At the hybrid DFT (HSE06) level, Pd2Pt3Te [C2/m] shows a volume per atom of 16.1 Å3/atom.

According to rVV10, PdCo2Ta4Se12 [C2/m] has a volume per atom of 22.0 Å3/atom.

According to DFT-PBEsol, Fe4GaAl5 [P4/mmm] has a volume per atom of 12.2 Å3/atom.

At the DFT-PBEsol level, PdNi4Co [P4/mmm, No. 123] shows a volume per atom of 11.2 Å3/atom.

At the PET-OMat-S (machine-learned potential) level, Co2PtTe6 [P-31m] shows a volume per atom of 24.1 Å3/atom.

According to DFT (r2SCAN), NbTiSi4 [F222, No. 22] has a volume per atom of 14.3 Å3/atom.

According to DFT (LDA), HgLiRb2F6 [Fm-3m, No. 225] has a volume per atom of 14.1 Å3/atom.

According to DFT (r2SCAN), CuSc3O6 [P-1, No. 2] has a volume per atom of 10.9 Å3/atom.

According to DFT-PBEsol, orthorhombic NaBF4 has a volume per atom of 12.0 Å3/atom. When NaBF4 (Cmcm) is measured, the volume is 12.11 Å³/atom (diffraction).

According to DFT (r2SCAN), CoTi6Se2 [P-62m, No. 189] has a volume per atom of 15.4 Å3/atom.

At the DFT (r2SCAN) level, InRh2Ba [R-3m, No. 166] shows a volume per atom of 26.0 Å3/atom.

According to DFT-PBEsol, Ca2Sr2CdO5 [Cm, No. 8] has a volume per atom of 14.8 Å3/atom.